Computed values

1. SnSiO4 (P21): PBE+D3(BJ) formation energy -2.10 eV per atom
2. hexagonal Laves phase ScOs2: TPSS density of states within about 0.4 eV of the Fermi level 0.883 states/eV per atom
3. In2Ga2AlAs5 (indium gallium aluminum arsenide) (No. 160), (11-20) surface, 8.3 Å thin film: PET-OMAD-S (machine-learned potential) surface energy 0.56 J/m²
4. InAlPAs (No. 156), Te replacing As, site fraction 1/9: GGA-PBE calculated widest gap near the Fermi level 0.590 eV, calculated gap between filled and empty levels 0.000 eV
5. BaCuTeF (100) (No. 129), 4.3 Å thin film: MS2 (remark: doubtful: it includes the strain energy of another functional's geometry) surface energy 0.40 J/m²
6. lanthanum niobate (No. 13): SCAN (remark: doubtful: it includes the strain energy of another functional's geometry) formation energy -3.41 eV per atom
7. zinc tungstate (001) (No. 13), 4.9 Å thin film: LDA (remark: doubtful: it includes the strain energy of another functional's geometry) surface energy 1.13 J/m²
8. CoCuSi2 (cobalt copper silicide) (No. 26): GGA-PBE formation energy -0.23 eV per atom
9. IrCoPd2As2 (iridium cobalt palladium arsenide) (No. 31): GGA-PBE bulk modulus 170 GPa
10. In4P2AsSb (No. 6): HSE calculated gap between filled and empty levels 0.086 eV
11. trigonal potassium hexafluorogermanate (10-10), 14.6 Å thin film: HSE06@PBE ionization potential 9.20 eV
12. Sc4AlInN6 (scandium aluminum indium nitride) (No. 12): LDA (remark: doubtful: it includes the strain energy of another functional's geometry) formation energy -1.73 eV per atom
13. L12 Fe3Pt (111), 4.2 Å thin film: GGA-PBE net magnetic moment 2.22 μB per atom
14. Fe2CoNiB4 (iron cobalt nickel boride) (No. 6): SCAN (remark: doubtful) density of states within about 0.4 eV of the Fermi level 0.427 states/eV per atom, spin polarisation near the Fermi level -21.80 %, largest spin moment on one atom 1.484 μB
15. CrSiTe3 (R-3): LDA largest spin moment on one atom 3.494 μB [observed: ordered moment = 2.86 μB (layered rhombohedral, single crystal, for Cr, 2 K, dc magnetization)]
16. aluminum nitride, (110)-cut slab, ~9 Å thick, outermost Al replaced by Ga: r²SCAN ionization potential 4.75 eV